We ran r2SCAN+D3(BJ)-ATM on CClF3 (Cmc21) (at 2 GPa) and found that its cell volume per atom is 13.7 A^3/atom.

Measurements on P2O3 (P21/m) find a volume of 16.60 Å³/atom (diffraction). We ran DFT (PBEsol) on P<sub>2</sub>O<sub>3</sub> (Fdd2) (remark: doubtful) and found that its cell volume per atom is 18.0 A^3/atom.

When Si<sub>3</sub>C (Pmn2<sub>1</sub>) is calculated with r2SCAN meta-GGA, the cell volume per atom is 14.7 A^3/atom.

We ran PET-OMat-S (machine-learned potential) on LuCoZn intermetallic (Imma) and found that its cell volume per atom is 16.1 A^3/atom.

We ran PET-MAD-S 1.6 (machine-learned potential) on PbCdSn<sub>2</sub>Se<sub>4</sub> (lead cadmium tin selenide) (P2/m) and found that its cell volume per atom is 26.8 A^3/atom.

We ran r2SCAN meta-GGA on tetragonal NaAcPb2Se4 (#139) and found that its cell volume per atom is 29.8 A^3/atom.

We ran DFT-LDA on VCuAl2 (P4/mmm) and found that its cell volume per atom is 12.9 A^3/atom.

When VMo (Fd-3m) is calculated with r2SCAN meta-GGA, the cell volume per atom is 14.4 A^3/atom.